DFT results

| crystal | space group | functional | bulk modulus [GPa] | experimental value |
|---|---|---|---|---|
| HgCd<sub>2</sub>Te<sub>3</sub> | Cc | r2SCAN+rVV10 | 43 | - |
| RuRh | P-6m2 | r2SCAN | 313 | - |
| CaCuO<sub>2</sub> | Cmmm | r2SCAN+U | 127 | CaCuO2 (P4/mmm): bulk modulus = 96 GPa |
| ζ-Fe2N-type divanadium carbide | - | r2SCAN | 260 | - |
| NaSrPO<sub>4</sub> | P6<sub>1</sub> | r2SCAN | 59 | - |
| Li<sub>4</sub>CdO<sub>3</sub> | R-3m | r2SCAN | 102 | - |
| BaBe<sub>2</sub>P<sub>2</sub> | I4/mmm | r2SCAN | 71 | - |
| Y<sub>2</sub>PbTe | I4<sub>1</sub>/amd | r2SCAN+rVV10 | 60 | - |
| AgIn<sub>3</sub>As<sub>2</sub>S<sub>2</sub> | P-4m2 | r2SCAN | 58 | - |
| Li<sub>2</sub>Mo(PO<sub>4</sub>)<sub>2</sub> | P-3 | r2SCAN+U | 80 | - |
| ZrZn2Sn | P4/mmm | r2SCAN | 103 | - |
| MgW<sub>2</sub>O<sub>6</sub> | Pmn2<sub>1</sub> | r2SCAN+U | 141 | - |
| Fe<sub>5</sub>Co<sub>3</sub> | Im-3m | r2SCAN | 206 | - |
| Ag<sub>2</sub>HgSiSe<sub>4</sub> | I-42m | r2SCAN | 53 | - |
| Fe3Co | P4/mmm | r2SCAN | 199 | - |
| ScPd<sub>5</sub>Al<sub>2</sub> | I4/mmm | r2SCAN | 162 | - |